Calculated properties

[r2SCAN meta-GGA] Cu1 La1 S2 in P21/c, No. 14, Sb(S) (3-fold site), substituted fraction x = 1/16: calculated widest gap near the Fermi level = 1.128 eV, calculated gap between filled and empty levels = 0.000 eV
[HSE06 hybrid DFT] Cd2 Pb3 S5 in C2/m, No. 12, neutral Cd(Pb) (site 2 of 2), 30-atom simulation cell: calculated widest gap near the Fermi level = 1.925 eV, calculated gap between filled and empty levels = 1.925 eV
[r²SCANh] Cd2 Sb2 Yb1 in P-3m1, No. 164, neutral He(i), 30-atom simulation cell (remark: 4f levels left out): calculated widest gap near the Fermi level = 0.927 eV, calculated gap between filled and empty levels = 0.927 eV
[HSE06 hybrid DFT] Al1 Ga1 Mn1 O4 in Cmcm, No. 63, neutral V(Al), 28-atom simulation cell (remark: not the ground state): calculated widest gap near the Fermi level = 1.150 eV, calculated gap between filled and empty levels = 0.000 eV, net spin moment of the cell = 17 μB, largest spin moment on one atom = 4.097 μB
[r2SCAN meta-GGA] ceria (CeO2) in Fm-3m, Ge substituting for O, 1 in 32: calculated widest gap near the Fermi level = 1.823 eV, calculated gap between filled and empty levels = 0.000 eV [expt.: undoped CeO2 (Fm-3m): band gap 3.2 eV (bulk)]
[HSE12] BiInSb2Te6, As substituting for Te (next to 1 In and 2 Sb) in a sheet, 1 in 12 (remark: doubtful: the moment doesn't fit the electron count, so bands are partly filled on this k-mesh): calculated widest gap near the Fermi level = 0.440 eV, calculated gap between filled and empty levels = 0.000 eV, net spin moment of the cell = 0.500 μB, largest spin moment on one atom = 0.139 μB
[DD-r²SCANH] Pb1 Rb2 S4 Th1 in P2/m, No. 10, neutral Pb(Th), 32-atom simulation cell (remark: doubtful: the k-mesh, or the interpolation on it, may be too coarse): calculated widest gap near the Fermi level = 2.731 eV, calculated gap between filled and empty levels = 0.000 eV
[HSE06 hybrid DFT] bismuth oxysulphide in C2/c, No. 15, Zr(Bi), substituted fraction x = 1/16: calculated widest gap near the Fermi level = 2.025 eV, calculated gap between filled and empty levels = 0.000 eV
[HSE06 hybrid DFT] La2SnO5 in Pbam: calculated widest gap near the Fermi level = 3.854 eV, calculated gap between filled and empty levels = 3.854 eV
[HSE06 hybrid DFT] Al1 Ge1 O5 Y1 in Pbam, No. 55, Sb(Ge), substituted fraction x = 1/4: calculated widest gap near the Fermi level = 2.550 eV, calculated gap between filled and empty levels = 1.453 eV, net spin moment of the cell = 1 μB, largest spin moment on one atom = 0.141 μB
[DD-r²SCANH] Ba2 O6 S1 Si2 Zn1 in P1, No. 1, far configuration: calculated widest gap near the Fermi level = 6.650 eV, calculated gap between filled and empty levels = 6.650 eV
[mBEEF] HfS3 in P21/m: calculated widest gap near the Fermi level = 1.576 eV, calculated gap between filled and empty levels = 1.576 eV [expt.: band gap 2.45 eV (monoclinic P2_1/m, single crystal, UV-VIS absorption)]
[HSE06 hybrid DFT] MgZrSi2O7 in C2, neutral Cu interstitial, 33-atom cell: calculated widest gap near the Fermi level = 3.205 eV, calculated gap between filled and empty levels = 1.237 eV, net spin moment of the cell = 1 μB, largest spin moment on one atom = 0.675 μB
[TASK] Al4 Ga1 In1 P6 in P3m1, No. 156, neutral V(P) (site 6 of 6), 36-atom simulation cell: calculated widest gap near the Fermi level = 0.303 eV, calculated gap between filled and empty levels = 0.000 eV
[HSE06 hybrid DFT] F3 K3 Mo1 O3 in R3, No. 146, Ta(Mo), 25% Ta substitution: calculated widest gap near the Fermi level = 3.646 eV, calculated gap between filled and empty levels = 1.595 eV, net spin moment of the cell = 1 μB, largest spin moment on one atom = 0.350 μB
[HSE06 hybrid DFT] ordered AlP0.2Sb0.8 in I-4, No. 82, neutral V(Al) (next to 1 P and 3 Sb), 40-atom simulation cell: calculated widest gap near the Fermi level = 1.126 eV, calculated gap between filled and empty levels = 0.000 eV
[HSE06 hybrid DFT] Br6 Ge1 Hg1 Tl2 in R3, No. 146, Pb(Tl) (site 1 of 2), substituted fraction x = 1/6: calculated widest gap near the Fermi level = 0.799 eV, calculated gap between filled and empty levels = 0.000 eV
[B3LYP+SOC] As1 B4 P2 Sb1 in Pmm2, No. 25: calculated widest gap near the Fermi level = 1.956 eV, calculated gap between filled and empty levels = 1.956 eV
[HSE06 hybrid DFT] MgMoN2 in P63/mmc: calculated widest gap near the Fermi level = 1.218 eV, calculated gap between filled and empty levels = 1.218 eV
[r²SCAN+rVV10] Ca1 H4 O4 P2 in C2/c, No. 15, neutral V(H) (site 1 of 2), 66-atom simulation cell: calculated widest gap near the Fermi level = 2.371 eV, calculated gap between filled and empty levels = 2.130 eV
[r2SCAN meta-GGA] Ba1 Mg2 Sb2 in I4/mmm, No. 139, Al(Mg), substituted fraction x = 1/18: calculated widest gap near the Fermi level = 0.702 eV, calculated gap between filled and empty levels = 0.000 eV
[HSE06 hybrid DFT] tetragonal BaTiO3 in P4mm, Sr substituting for Ba, 1 in 8: calculated widest gap near the Fermi level = 3.375 eV, calculated gap between filled and empty levels = 3.375 eV [expt.: undoped BaTiO3 (P4mm): band gap 3.23 eV]
[r2SCAN meta-GGA] hexagonal La2O3 in P-3m1, V substituting for La, 1 in 18: calculated widest gap near the Fermi level = 2.354 eV, calculated gap between filled and empty levels = 1.455 eV [expt.: undoped La2O3 (P-3m1): band gap 5.7 eV]
[SCAN] wurtzite-derived Mg2PN3, B(P), substituted fraction x = 1/6: calculated widest gap near the Fermi level = 3.359 eV, calculated gap between filled and empty levels = 0.000 eV [expt.: undoped Mg2PN3 (Cmc21): band gap 5.3 eV (powder, N K-edge X-ray emission and absorption spectroscopy)]
[HSE06 hybrid DFT] As1 Bi1 Co1 O5 in P-1, No. 2, neutral Co(As), 32-atom simulation cell (remark: doubtful: the run may have ended in a false, metastable or unconverged electronic or spin state): calculated widest gap near the Fermi level = 0.887 eV, calculated gap between filled and empty levels = 0.887 eV, net spin moment of the cell = 16 μB, largest spin moment on one atom = 3.134 μB
[HISS] ZnTiNb2O8 in P2, Cd substituting for Zn, 1 in 4: calculated widest gap near the Fermi level = 4.995 eV, calculated gap between filled and empty levels = 4.995 eV
[optB86b-vdW] Al3B5N5P3 in P1, neutral P vacancy (next to 4 B), 32-atom cell: calculated widest gap near the Fermi level = 1.005 eV, calculated gap between filled and empty levels = 0.234 eV
[HSE06+D3(BJ)] Ga2 Mg1 Te4 in R-3m, No. 166, I(Te) (3-fold site), 6.25% I substitution: calculated widest gap near the Fermi level = 0.437 eV, calculated gap between filled and empty levels = 0.000 eV
[HSE06+SOC] cadmium carbodiimide in R-3m, No. 166: calculated widest gap near the Fermi level = 3.728 eV, calculated gap between filled and empty levels = 3.728 eV
[revPBE0] gadolinium orthotantalate in P2/c, No. 13: calculated widest gap near the Fermi level = 6.503 eV, calculated gap between filled and empty levels = 6.503 eV, largest spin moment on one atom = 6.839 μB
[HSE06 hybrid DFT] ordered In0.5Al0.5P0.125As0.875 in R3m, No. 160, neutral V(In) (site 4 of 4), 48-atom simulation cell (remark: doubtful: the run may have ended in a false, metastable or unconverged electronic or spin state): calculated widest gap near the Fermi level = 0.506 eV, calculated gap between filled and empty levels = 0.000 eV
[r2SCAN meta-GGA] Zn2SiO4 in I-42d, Mg substituting for Zn, 1 in 8: calculated widest gap near the Fermi level = 3.538 eV, calculated gap between filled and empty levels = 3.538 eV [expt.: undoped Zn2SiO4 (willemite, R-3): band gap 5.4 eV]